First-principles data

Task: estimate the HSE06@PBE result for the (100) surface of Mg3H2Cl4 (I4/mmm) (14.6 Å film).
Answer: electron affinity 3.1 eV

Q: What does DFT (PBEsol) give for substitutional Zn on the Ag site (ZnAg) in chalcopyrite silver indium sulfide (on 1 of 8 sublattice sites)?
A: The substitution energy E_sub is -0.3 eV.

Task: estimate the DFT (PBE) result for lithium aluminate (LiAlO2) (P4_12_12).
Answer: computed electronic band gap 4.7 eV

Q: What does DFT (PBEsol) give for Bi2ZnO6 (Pmn2_1)?
A: The ρ is 8.006 g/cm^3, the mean nearest-neighbour (NN) spacing is 2.081 Å, the length of lattice vector a is 7.862 Å, the lattice parameter b is 5.745 Å, the lattice parameter c is 5.321 Å and the mean nearest-neighbour (NN) distance of zinc for a coordination number of 6 is 2.123 Å.

Task: estimate the SevenNet-l3i5 (machine-learned potential) result for Nb3Ga2AlN8 (Pm).
Answer: bulk elastic modulus 134 GPa

Q: What does HSE06 hybrid DFT give for Cu substituting for Mg (site 2 of 3) in Mg2ZnO3 (P-6m2) (25% Cu) (remark: doubtful)?
A: The computed largest eigenvalue gap in the neighborhood of the Fermi level is 1.631 eV.

Task: estimate the r2SCAN meta-GGA result for substitutional Pb on the Bi site (PbBi) (site 3 of 4) in a sheet of SnGeBi4Se8 (with 25% lead) (remark: doubtful).
Answer: workfunction 5.6 eV

Q: What does DFT-LDA give for the (1 1 1) face of cuprous oxide (Cu2O) (Pn-3m) (12.2 Å slab) (remark: doubtful: it includes the strain energy of another functional's geometry)?
A: The surface energy per unit area is 1.4 J m⁻².

Q: What does r2SCAN meta-GGA give for substitutional Cr on the Mo site (CrMo) in RuMo (P-6m2) (on 1 of 18 sublattice sites)?
A: The substitution energy E_sub is 0.5 eV.

Q: What does HSE06@PBE give for the (001) surface of rutile MgF2 (P42/mnm) (4.6 Å film)?
A: The electron affinity is 1.7 eV.

Task: estimate the DFT (PBE) result for substitutional Hf on the Nb site (HfNb) in NbTaLi2O6 (R3) (on 1 of 4 sublattice sites).
Answer: cell spin magnetic moment 1 μB and max. atomic spin moment ms 0.084 μB

Task: estimate the PET-OMAD-S (machine-learned potential) result for Ti2WHf2C5 (R3m).
Answer: G_VRH 173.0 GPa, VRH-averaged elastic modulus E 425.8 GPa, second-order elastic constant C11 489.6 GPa, second-order elastic constant C12 143.2 GPa, second-order elastic constant C13 162.0 GPa and second-order elastic constant C33 454.9 GPa

Q: What does HSE06@PBE give for the (110) surface of diamond cubic Si (Fd-3m) (9.6 Å film, hydrogen-capped)?
A: The ionization potential is 5.1 eV.

Q: What does DFT (PBE) give for CuNiCo(1 1 0) surface (I4mm) (3.5 Å slab)?
A: The workfunction is 4.8 eV.

Q: What does DFT-LDA give for CoLaSi(1 0 0) surface (P4/nmm) (8.0 Å slab)?
A: The workfunction is 3.2 eV.
Experimentally, CoLaSi (P4/nmm) has a work function of 2.7 eV.

Task: estimate the DFT (PBEsol) result for a neutral Ga-on-Te antisite (GaTe) (next to 3 Ga) in a sheet of ordered Ga0.5Al0.5Te (in-plane strain εxx = εyy = -0.8%, 36 atoms per cell) (remark: doubtful).
Answer: cell spin magnetic moment 1 μB